Crystal & Symmetry & Method & Remark & Atomic volume [Å³/atom] & observed \\
\hline
Cs2PdBi2 & Cmcm, #63 & PET-OMat-S (machine-learned potential) & - & 43 & - \\
MoNiB2 & P21/m & MACE-MPA-0 (machine-learned potential) & - & 9 & - \\
Pd3Ge4 & C2/m, #12 & MACE-MPA-0 (machine-learned potential) & - & 18 & - \\
K2FeNiCl6 & C2, #5 & PBEsol & - & 26 & - \\
AuCuF6 & P21/c & SevenNet-0 (machine-learned potential) & - & 14 & - \\
ordered Mg0.5Hg0.5Se & Pna21, #33 & PET-MAD-S 1.6+D3(BJ) (machine-learned potential) & - & 28 & - \\
D024 TiPd3 & - & HISS & - & 15 & TiPd3 (Pm-3m): volume = 13.94 Å³/atom (diffraction) \\
AsS & C2/m, #12 & SCAN+rVV10 & doubtful: it relaxed to a cell whose proportions differ from the given one's by over 8% & 24 & AsS (P21/c): volume = 24.90 Å³/atom (293 K, diffraction) \\
LaAuIn & Pnma & PBEsol & - & 25 & LaAuIn (P-62m): volume = 24.79 Å³/atom (diffraction) \\
Ba2UMnS5O & I4mm, #107 & r2SCAN & - & 23 & - \\
ordered Cd0.75Zn0.25S0.25Te0.25Se0.5 & Amm2, #38 & BEEF-vdW & - & 29 & - \\
Ta2W & P-3m1, #164 & PET-OMat-S (machine-learned potential) & - & 17 & - \\
Mg2LaPd2 & I4/mmm & r2SCAN & - & 21 & - \\
LiCdI3 & C2/m, #12 & rev-vdW-DF2 & - & 37 & - \\
NiIn6Bi2 & P-62m, #189 & r2SCAN & - & 26 & - \\
Y2CrMnO6 & P21/c & r2SCAN & not the ground state & 11 & - \\